Compound	Space group	System	measured	Functional	Volume [Å³ per atom]
hexagonal NaCuSe	P63/mmc	-	NaCuSe (P4/nmm): volume 19.11 Å³/atom (diffraction)	HSE12	20
trigonal Cu3Co4Ge2	P-3m1	-	-	r2SCAN+rVV10	11
tetragonal Mg3Ga	I4/mmm	-	-	DFT (LDA)	19
Ag2PbO2	C2/c	+1.2% biaxial strain in the (010) plane	unstrained Ag2PbO2 (C2/c): volume 17.34 Å³/atom (diffraction)	r2SCAN+rVV10	17
tetragonal YMn2Ga2C	P4/mmm	-1% uniaxial strain along [100]	-	DFT-r2SCAN	15
tetragonal Hf4RhGa	P4/mmm	-	-	DFT-PBEsol	19
monoclinic ordered Ta0.5Nb0.5PtS3Se	Cm	-3% biaxial strain in the (001) plane	-	rVV10	20
cubic YLi4Ag	F-43m	-	-	r2SCAN+D3(BJ)	18
tetragonal HfZrZnIn	I4/mmm	-	-	OFR2	19
zinc-blende BeSe	-	+1.5% biaxial strain in the (001) plane	-	DFT (LDA)	17
wolframite-type ScNbO4	-	-	-	r2SCAN+D3(BJ)	12
K2MgSnTe4	I-42m	-	-	B3PW91	36